compound  space group  system  method  remark  calculated band-gap energy [eV]  observed
ScSb$_3$Se$_2$Te$_4$  -  two-dimensional (2D) nanosheet, +4.8% in-plane uniaxial strain perpendicular to the shortest lattice vector  HSE  -  1.2  -
BPS$_4$  I222, #23  -  GLLB-SC  -  3.7  BPS4 (alloy, Ibam): band gap = 3.3 eV (UV-vis-NIR spectroscopy)
ScInN$_2$  R-3m, #166  -  GW (G0W0 from PBE)  -  3.0  -
In2GaAlN4  P3m1  P3m1 order with 40% unlike pairs  HSE06@PBE  -  1.7  -
Sm-123  Pmmm  ε_biax = +2.4% in the (001) plane  HSEsol  -  0.0  -
Ga$_7$AlP$_3$As$_5$  Pm, #6  biaxially strained by +2% in the (001) plane  HSE06@PBE  -  1.4  -
HfMo  Cmmm, #65  -  LDA  -  0.0  -
Ba$_2$TiTaO$_6$  P4/mmm, #123  biaxially strained by +2.4% in the (100) plane  GGA-PBEsol  -  0.0  -
WMo$_2$Si$_6$  C222, #21  under uniaxial strain of -4.5% in the [010] direction  HSE  -  0.5  -
GaAlO$_3$  R-3c, #167  -  GGA-PBE  -  2.8  GaAlO3 (alloy, R-3c): band gap = 6.45 eV (film, XPS energy-loss onset)
Sn$_2$GeSi$_5$  Cm, #8  under uniaxial strain of +0.8% in the [001] direction  r²SCAN  doubtful: the gap is so narrow that the bands may be crossed or inverted  0.1  -
SnGe2N4  R3m  +1.2% shear strain between [1-100] and [11-20]  HSE06@PBE  -  2.1  -
Lu$_3$TaO$_7$  C222$_1$, #20  -  GGA-PBEsol  -  3.3  -
Li$_2$NbOsS$_6$  R-3, #148  external pressure of 6 GPa  LDA  -  0.0  -
PbHgZnS$_3$  P3m1, #156  -  PBE0@PBE  -  2.3  -
zincblende BN  -  -  PBE0  -  6.6  band gap = 6.4 eV (zincblende, 300 K, indirect)
Al$_2$PAs  P-4m2, #115  -  HSE  -  2.1  -
rocksalt GeC  -  -  LAK  -  0.0  -
ScGaAlN3  P3m1  -  PBE0  -  3.3  -
InSb  P6$_3$mc, #186  constrained to the GaSb lattice  PBE0  -  1.7  unstrained InSb (sphalerite, F-43m): band gap = 0.18 eV (at Γ)
Hf$_2$ZrTiO$_8$  Pmm2, #25  external pressure of 4.5 GPa  HSE03  -  4.0  -
rhombohedral Cr2Se3  R-3  +1.2% biaxial strain in the (0001) plane  r²SCAN  -  0.0  -
Cd$_3$Mg$_5$  Pmm2, #25  -  revPBE+D3  -  0.0  -
HfSSe  P3m1  +1% uniaxial strain along [11-20]  GW (G0W0 from PBE)  -  1.3  -